Calculated properties

Within LDA, γ-MoC (P-6m2) (at 3 GPa) is found to have an average DOS within approximately ±0.2 eV of the Fermi level of 0.207 states/eV per atom and a ⟨vF⟩ of 5.802 10⁵ m/s.
Within r2SCAN, HfNb2TiO8 (Pm) (at 8 GPa) is found to have a maximum first-shell bond length around oxygen of 2.082 Å and a relative volume change of -3.117 %.
Within PBE, W2As3 (C2/m) (-0.8% uniaxial strain along [100]) is found to have a lattice parameter along the a axis of 13.38 Å, a lattice parameter b of 3.323 Å, a c of 9.648 Å, a ρ of 11.12 g/cm3, an average distance from each atom to its closest neighbor of 2.540 Å and a smallest first-neighbour distance of tungsten of 2.541 Å. In the lab, W2As3 (C2/m) shows a = 13.322, b = 3.277, c = 9.593 Å (295 K, powder XRD, on the paper's own axes).
1T-HfS2 (P-3m1) (-1% uniaxial strain along [11-20]) was studied in PET-OMat-S+D3(BJ) (machine-learned potential) (remark: without LO-TO splitting), where its ω_max(Γ) equals 340 cm-1. Experiment gives unstrained HfS2 (1T, P-3m1) a highest zone-centre phonon of 340.2 cm⁻¹ (300 K, Raman scattering).
Within PBEsol, Zr4WC5 (R-3m) is found to have a ΔHf of -0.75 eV per atom.
Within PBEsol, rock-salt HfN (Fm-3m) is found to have an average DOS within approximately ±0.2 eV of the Fermi level of 0.298 states/eV per atom, a ⟨vF⟩ of 11.06 10⁵ m/s, an orientationally averaged unscreened plasma frequency of 9.369 eV and a ρ0λ averaged over transport directions of 6.487 10⁻¹⁶ Ω m². When HfN (Fm-3m) is measured, the plasma energy is 7.3 eV (film, 295 K, Drude-Lorentz fit to published optical spectra).
Within PBEsol, FeCoB (Cm) (+1.6% uniaxial strain along [010]) is found to have a maximum first-shell bond length around boron of 2.162 Å and a mean transverse strain ε_trans of -0.469 %.
Within MACE-MPA-0 (machine-learned potential), BiSb3Se2Te4 (Cm) (-1.6% biaxial strain in the (001) plane) is found to have a strain energy per atom of 1.794 meV atom⁻¹ and a ⟨σ∥⟩ (tension positive) of -0.546 GPa.
Within SevenNet-0 (machine-learned potential), ordered Ge0.125Si0.875 (P-43m) is found to have a structural energy difference relative to the P1 form of -0.59 meV atom⁻¹.
Within r2SCAN, HfZr2TiO8 (C222) is found to have a ΔHf of -3.68 eV per atom.
Within rigid-ion Morse (force field), MgZnAl4O8 (Cm) (+1.5% biaxial strain in the (001) plane) is found to have a volume per atom of 9.7 Å^3/atom.
Within PBEsol, WS3 (P4/nmm) is found to have a volume per atom of 29.2 Å^3/atom.